TiSiC₂ (No. 156), 25% unlike-species pairs, P3m1 ordering | DFT (PBE) | calculated Eg 1.08 eV
In₃NAs₂ (No. 44) | DFT (PBEsol) | average volume per atom 23.1 A^3/atom
Mn₅NiSb₅As₄ (No. 85) | DFT (PBE) | lattice parameter along the a axis 8.398 angstrom | unit cell dimension c 7.677 angstrom
TaSiC₂ (No. 186), [11̄00] axis strained uniaxially by -2.25% | DFT (PBEsol) | calculated Eg 0.00 eV
cubic trivanadium silicide | DFT (PBE) | average volume per atom 13.0 A^3/atom [experiment: volume 13.03 Å³/atom (diffraction)]
LuGaO₃ (No. 185) | WC (remark: doubtful: it includes the strain energy of another functional's geometry) | ΔEf -2.76 eV per atom
Be₃ZnO₄ (No. 38), [010] axis strained uniaxially by +2.25% | MACE-MPA-0 (machine-learned potential) | min. optical phonon freq. at Γ (imag. as negative) 112.2 cm^-1
MnFe3 (P4/mmm) | PW91 (remark: doubtful: it includes the strain energy of another functional's geometry) | structural energy difference relative to the P2/m form -9.63 meV/atom